## Ga2PAs, (0001) film, about 13 Å thick, with Al for the outermost Ga
DFT-PBEsol results
theoretical E_gap: 0.00 eV

## Ge2La2OY2(100) surface (I4/mmm, tetragonal), 9.1 Å thick layer
DFT-HSE06 results
theoretical E_gap: 0.00 eV

## Ta (Im-3m, cubic)
LDA (VWN) results
theoretical E_gap: 0.00 eV
experiment: band gap = 0 eV (a metal, no gap)

## Co2Pt2Cu (Imm2), (110) surface, 6.4 Å film
SOGGA results
theoretical E_gap: 0.00 eV

## D019 AlTi3(10-10) surface, 9.9 Å thick layer
rVV10 results
theoretical E_gap: 0.00 eV
experiment: bulk AlTi3 (P63/mmc): band gap = 0 eV (metallic, no gap)

## MoWZr3 (Cmcm, orthorhombic)
SOGGA results
theoretical E_gap: 0.00 eV

## HfS3Se3Sn2 (R3, rhombohedral), two-dimensional (2D) nanosheet, 1-layer slab
HSEsol results
theoretical E_gap: 1.15 eV

## CrPPd, (10-10) surface slab, roughly 11 Å in thickness, outermost Cr sites occupied by W
rev-vdW-DF2 results
theoretical E_gap: 0.00 eV

## Sr2LuBiO6 (P21/c), (010) surface, 8.9 Å film
DFT-HSE06 results
theoretical E_gap: 2.39 eV

## Mo2S4Te2W (Cm, monoclinic), two-dimensional (2D) nanosheet, 1-layer slab
HSE06+D3 results
theoretical E_gap: 2.04 eV

## MoTiV2, (110) surface slab, roughly 9 Å in thickness, outermost Ti sites occupied by Hf
HISS results
theoretical E_gap: 0.00 eV

## ordered RuGe0.2Si0.8 (P4/mmm, tetragonal)
DFT-HSE06 results
theoretical E_gap: 0.00 eV

## Ti3TaNb, (110) film, about 10 Å thick (on the ordered crystal's own axes), with Hf for the outermost Nb
DFT-HSE06 results
theoretical E_gap: 0.00 eV

## ordered GaAs0.4Sb0.6 (Cm, monoclinic)
DFT-HSE06 results
theoretical E_gap: 0.74 eV

## Co2Pt2Ni5 (C2/m)
HSE12 results
remark: doubtful: the cell isn't fully relaxed
theoretical E_gap: 0.00 eV

## O4SiZn2(100) surface (I-42m, tetragonal), 9.4 Å thick layer
DFT-HSE06 results
theoretical E_gap: 4.20 eV
experiment: bulk O4SiZn2 (willemite, R-3): band gap = 5.4 eV

## Mn3Pt(311) surface (Pm-3m, cubic), 5.4 Å thick layer
HSEsol results
theoretical E_gap: 0.00 eV
experiment: bulk Mn3Pt (cubic L1_2, Pm-3m): band gap = 0 eV (metallic, no gap)

## MnMoP2(11-20) surface (P6_3/mmc, hexagonal), 4.8 Å thick layer
HSE12 results
theoretical E_gap: 0.00 eV

## GaI4Y (C2/m, monoclinic), two-dimensional (2D) nanosheet, 3-layer
DFT-HSE06 results
theoretical E_gap: 1.92 eV

## NbAu4 (I4/m), (100) surface, 9.6 Å film
DFT-HSE06 results
theoretical E_gap: 0.00 eV

## Al2LaNiRh(100) surface (P4/nmm, tetragonal), 4.3 Å thick layer
DFT-HSE06 results
theoretical E_gap: 0.00 eV

## Ga2VZr6(10-10) surface (P-62m, hexagonal), 13.0 Å thick layer
DFT-HSE06 results
theoretical E_gap: 0.00 eV

## Al3Ge2Sc3Zn(10-10) surface (P-62m, hexagonal), 5.9 Å thick layer
DFT-HSE06 results
theoretical E_gap: 0.00 eV

## Sc3AgAl3Ge2 (P-62m), (10-10) surface, 11.7 Å film
DFT-HSE06 results
theoretical E_gap: 0.00 eV